crystal	space group	system	functional	result	experimental value
TiAu₂	No. 139	-	LAK	average volume per atom 17.8 Å^3/atom	volume 16.74 Å³/atom (diffraction)
Cs₃Nb₂AsSe₁₁	No. 9	after r2SCAN+rVV10 structural relaxation	G0W0 from r2SCAN	theoretical VBM–CBM gap 2.40 eV	-